DFT results

Q: What does PBEsol give for HfMn<sub>2</sub>Nb (P4/mmm)?
A: The volume per atom is 14.5 Å³ per atom.

Task: estimate the PET-OMat-S (machine-learned potential) result for AsCaCdSbSr (Cmc2<sub>1</sub>).
Answer: volume per atom 30.0 Å³ per atom

Task: estimate the vdW-DF-cx result for β-Ag<sub>2</sub>CdI<sub>4</sub> (I-42m) (ε<sub>biax</sub> = +1.2% in the (100) plane).
Answer: volume per atom 35.2 Å³ per atom

Q: What does PBEsol give for RuTi<sub>3</sub> (Immm) (ε<sub>biax</sub> = -1% in the (001) plane)?
A: The volume per atom is 15.0 Å³ per atom.

Task: estimate the optB86b-vdW result for Sb<sub>2</sub>Sc<sub>3</sub>Se (Immm).
Answer: volume per atom 23.4 Å³ per atom

Q: What does PET-OMat-S+D3(BJ) (machine-learned potential) give for Cu<sub>2</sub>S<sub>2</sub>SiTe (Imm2) (at a pressure of 8 GPa)?
A: The volume per atom is 18.0 Å³ per atom.

Q: What does PBEsol give for Ag<sub>2</sub>MgS<sub>4</sub>Si (I-4)?
A: The volume per atom is 21.0 Å³ per atom.

Task: estimate the HSE06+D3 result for BrIIn<sub>2</sub>Se<sub>2</sub> (Cm).
Answer: volume per atom 34.7 Å³ per atom

Task: estimate the rVV10 result for S<sub>3</sub>SeTi<sub>2</sub> (P-3m1).
Answer: volume per atom 20.3 Å³ per atom

Task: estimate the SCAN result for NiAs-type ScTe.
Answer: volume per atom 25.6 Å³ per atom

Q: What does PBEsol give for As<sub>2</sub>Cd (I4<sub>1</sub>22) (ε<sub>biax</sub> = -3% in the (001) plane)?
A: The volume per atom is 23.8 Å³ per atom.

Q: What does rSCAN give for L12 CdPt<sub>3</sub>?
A: The volume per atom is 16.1 Å³ per atom.

Q: What does r2SCAN+SOC give for Al<sub>2</sub>LaPt<sub>3</sub> (P6/mmm)?
A: The volume per atom is 18.1 Å³ per atom.

Q: What does PET-OMat-S (machine-learned potential) give for BIn<sub>2</sub>LaNi<sub>2</sub> (P4/mmm)?
A: The volume per atom is 17.7 Å³ per atom.

Q: What does HSE06 give for GePtSi (Imm2)?
A: The volume per atom is 16.2 Å³ per atom.

Task: estimate the rVV10 result for ZrPtSe2Te2 (P3m1).
Answer: volume per atom 26.6 Å³ per atom

Task: estimate the PBEsol result for O<sub>6</sub>RuSrTe (P312) (uniaxial [0001] strain of -0.8%).
Answer: volume per atom 14.0 Å³ per atom

Task: estimate the optB88-vdW result for Ge<sub>2</sub>HfNbTa<sub>2</sub> (Cmcm).
Answer: volume per atom 18.1 Å³ per atom

Q: What does PBEsol give for AlGa<sub>4</sub> (C2/m)?
A: The volume per atom is 17.3 Å³ per atom.

Q: What does r2SCAN+D3(BJ)+SOC give for Ta2Ru (Fmmm)?
A: The volume per atom is 16.3 Å³ per atom.

Q: What does r²SCAN give for AgCu2PS4 (I-42m)?
A: The volume per atom is 18.4 Å³ per atom.

Task: estimate the MACE-MPA-0 (machine-learned potential) result for Hf<sub>3</sub>NZr (Pm-3m).
Answer: volume per atom 18.2 Å³ per atom

Task: estimate the rigid-ion Morse (force field) result for O<sub>4</sub>SiSn (P222<sub>1</sub>).
Answer: volume per atom 22.1 Å³ per atom

Q: What does PBEsol give for AlTi (P-6m2)?
A: The volume per atom is 16.2 Å³ per atom.

Task: estimate the HSE06 result for Ba<sub>2</sub>O<sub>6</sub>SnTa (Fm-3m).
Answer: volume per atom 14.9 Å³ per atom

In the lab, SnTi2 (P63/mmc) shows a volume of 17.81 Å³/atom (diffraction).
Q: What does HISS give for SnTi<sub>2</sub> (I4/mmm)?
A: The volume per atom is 17.8 Å³ per atom.

Task: estimate the r²SCAN result for C<sub>4</sub>Si<sub>3</sub>Ti (P3m1) (uniaxial [1-100] strain of +0.8%).
Answer: volume per atom 11.1 Å³ per atom

Task: estimate the LDA result for Si<sub>7</sub>Sn (Amm2).
Answer: volume per atom 21.2 Å³ per atom

Task: estimate the PBEsol result for AuGeTe<sub>4</sub> (C2/m).
Answer: volume per atom 25.9 Å³ per atom

Q: What does r²SCAN give for CSi<sub>5</sub> (P3m1)?
A: The volume per atom is 16.8 Å³ per atom.

Task: estimate the PBEsol result for Ge<sub>4</sub>Ni<sub>2</sub>TiZr (P4mm) (at a pressure of 10 GPa).
Answer: volume per atom 14.1 Å³ per atom

Q: What does PBEsol give for Cr<sub>3</sub>NPd (Pm-3m)?
A: The volume per atom is 10.9 Å³ per atom.